Calculated properties

Calculations on AlN in P63/mmc, hexagonal with rev-vdW-DF2 yield a volume of 15.5 Å³/atom. In the lab, AlN (P63mc) shows a volume of 10.43 Å³/atom (diffraction).
Calculations on Hf3ZrC2N2 in Pm, monoclinic (+0.5% uniaxial strain along [001]) with MACE-MPA-0 (machine-learned potential) yield a volume of 12.1 Å³/atom.
With DFT-PBE, we obtain for VNbN2 in P321, trigonal a theoretical band gap of 0.00 eV.
With DFT-PBE, we obtain for cubic BaF2 in Fm-3m, cubic (+0.8% uniaxial strain along [111]) a static dielectric constant of 9.1. In the lab, unstrained BaF2 (cubic, Fm-3m) shows a static permittivity of 7.33 (at 2 MHz).
With DFT-PBEsol, we obtain for SbAlP2 in R3m, rhombohedral a mean Fermi velocity of 4.259 10⁵ m/s, an elastic constant C11 of 89.76 GPa, an elastic constant C12 of 38.91 GPa, an elastic constant C13 of 14.17 GPa, an elastic constant C33 of 43.41 GPa and an elastic constant C44 of -20.70 GPa.
With MEAM (force field), we obtain for V2Ni in Fm-3m, cubic (at 6 GPa) a volume of 15.1 Å³/atom.
Calculations on Co3Ni4Cu in P4mm, tetragonal (-1% uniaxial strain along [100]) with PET-OMat-S (machine-learned potential) yield an energy relative to the unstrained cell of 0.864 meV/atom and a uniaxial stress, positive in tension of -2.578 GPa.
With DFT-r2SCAN, we obtain for YAl3Ga2N6 in P3m1, trigonal a volume of 9.7 Å³/atom.
With vdW-DF-cx, we obtain for CuAlAsCl in R3m, rhombohedral (+1.2% biaxial strain in the (0001) plane) a volume of 22.3 Å³/atom.
With CHGNet 0.3.0 (machine-learned potential), we obtain for Hg2STe in P4/mmm (on the lattice of Eu2STe) (remark: without LO-TO splitting) a highest zone-center phonon frequency of 50 cm-1.
With HSE06@PBE, we obtain for a sheet of GeBrI (+0.5% biaxial strain in its plane) a theoretical smallest direct gap of 3.512 eV.
Calculations on HfZr3O8 in C2/m (-3% uniaxial strain along [010]) with PBE0@PBE yield a theoretical band gap of 6.29 eV.
Calculations on LiMgAuSn in F-43m, cubic with r2SCAN+rVV10 (remark: doubtful: it includes the strain energy of another functional's geometry) yield a formation energy of -0.44 eV/atom.
With DFT-PBE, we obtain for TiAl3 in I4/mmm (on the lattice of ZrAl3) a mean distance to the nearest neighbour of 2.838 Å and a mean distance from the Ti site to its 12 nearest neighbours of 2.917 Å.
Calculations on NiO in R-3m, rhombohedral (-1.2% uniaxial strain along [0001]) with rigid-ion Morse (force field) yield an energy relative to the unstrained cell of 1.201 meV/atom and a uniaxial stress, positive in tension of -3.461 GPa.
Calculations on SnSi3O8 in C2 with rigid-ion Morse (force field) yield a lowest optical phonon at the zone centre (negative if imaginary) of 87.48 cm⁻¹.
Calculations on Sn3TiS4Se4 in P-3m1, trigonal with PET-OMAD-S+D3(BJ) (machine-learned potential) yield a bulk modulus of 44 GPa.
Calculations on OsRuAs4 in P2/m, monoclinic (-0.75% uniaxial strain along [001]) with DFT-PBE yield a longest distance from As to its first shell of neighbours of 2.515 Å and a mean transverse strain of 0.138 %.
Calculations on chalcopyrite CuInSe2 (at 2 GPa) with DFT-PBEsol yield a volume of 23.4 Å³/atom. When CuInSe2 (I-42d) at ambient pressure is measured, the volume is 24.29 Å³/atom (diffraction).
With HSE06@PBE, we obtain for TlKAs2F12 in P-1, triclinic a theoretical smallest direct gap of 6.404 eV.
Calculations on Ba3Ti4Mn2O15 in C2/m, monoclinic with PBE+U yield a net magnetic moment of 0.00 μB/atom.
With DFT-r2SCAN, we obtain for Ge3SiO8 in C2, monoclinic a theoretical smallest direct gap of 4.280 eV.
With GLLB-SC, we obtain for Ruddlesden–Popper Li2SrNb2O7 in Cmcm, orthorhombic (+1.5% biaxial strain in the (001) plane) a theoretical band gap of 3.94 eV.
Calculations on Ni4MnCu3 in I4/mmm, tetragonal with SevenNet-0 (machine-learned potential) yield a volume of 11.6 Å³/atom.